Task: estimate the GGA-PBEsol result for cubic NbC.
Answer: mean atomic volume 11.0 Å3/atom
In experiments on NbC (Fm-3m), the volume is 11.16 Å³/atom (diffraction).

Q: What does PET-OMAD-S+D3(BJ) (machine-learned potential) give for coccinite (HgI$_2$) ((001)-plane biaxial strain: -2.4%)?
A: The mean atomic volume is 36.0 Å3/atom.
In the lab, unstrained HgI2 (P42/nmc) shows a volume of 39.46 Å³/atom (diffraction).

Task: estimate the MACE-MPA-0 (machine-learned potential) result for Ta$_2$O$_5$ [Cm, No. 8].
Answer: mean atomic volume 13.2 Å3/atom
When Ta2O5 (Pmmm) is measured, the volume is 12.73 Å³/atom (diffraction).

Q: What does r2SCAN meta-GGA give for AlGa2P3 [Imm2] (at 8 GPa)?
A: The unit cell dimension a is 3.765 Å, the unit cell dimension b is 11.29 Å, the lattice parameter c is 5.319 Å, the ρ is 3.810 g cm⁻³ and the mean NN distance is 2.303 Å.

Task: estimate the GGA-PBE result for alpha-cristobalite SiO2 [P41212] (+2% uniaxial strain along [110], other dimensions held).
Answer: mean NN distance 1.625 Å, shortest bond length from O to its first coordination sphere 1.625 Å and longest O–X distance (X = first-shell neighbor) 1.625 Å

Q: What does GGA-PBEsol give for NbV4MoC6 [P-6m2]?
A: The mean atomic volume is 9.7 Å3/atom.

Task: estimate the GGA-PBEsol result for Cs$_2$MgH$_2$F$_2$ [I4/mmm, No. 139] (-3% strain applied along the [001] axis).
Answer: mean atomic volume 18.1 Å3/atom

Task: estimate the HSE06 hybrid DFT result for NaLaHf$_2$O$_6$ [P4/mmm, No. 123].
Answer: calculated minimum vertical band gap 5.313 eV